DFT results

Cs2Te in Pnma, No. 62
functional: r²SCAN+D3(BJ)
relative permittivity ε_r (electronic contribution, averaged over directions): 3.792
isotropically averaged refractive index n(λ → ∞): 1.947

V2MoRuN2 in C2
functional: PET-MAD-S 1.6 (machine-learned potential)
mean atomic volume: 11.0 Å³/atom

GaAl6Sb4As3 in R3m
functional: LDA
mean atomic volume: 25.6 Å³/atom

Rh2Co3Ni in C2/m, No. 12, -1% axial strain in the [001] direction
functional: HSE12s
magnetic moment per atom: 1.70 μB per atom

cubic BAs in F-43m, No. 216, shear strain of +5.4% between the [110] and [001] directions
functional: HSE06
theoretical VBM–CBM gap: 1.52 eV
experimental value: unstrained BAs (cubic (zinc blende), F-43m): band gap = 1.82 eV (single crystal, 300 K, UV-visible absorption)

Mg2LaNbO6 in I4/m, No. 87
functional: r²SCAN
conduction-band effective mass: 0.36 m_e

ScAlWO6 in P312, No. 149
functional: PBEsol
static ε_r: 33.2

Rb3AuI2 in I4/mmm, No. 139
functional: rev-vdW-DF2
frequency of the lowest Γ-point optical mode (negative values denote imaginary frequencies): 22.89 1/cm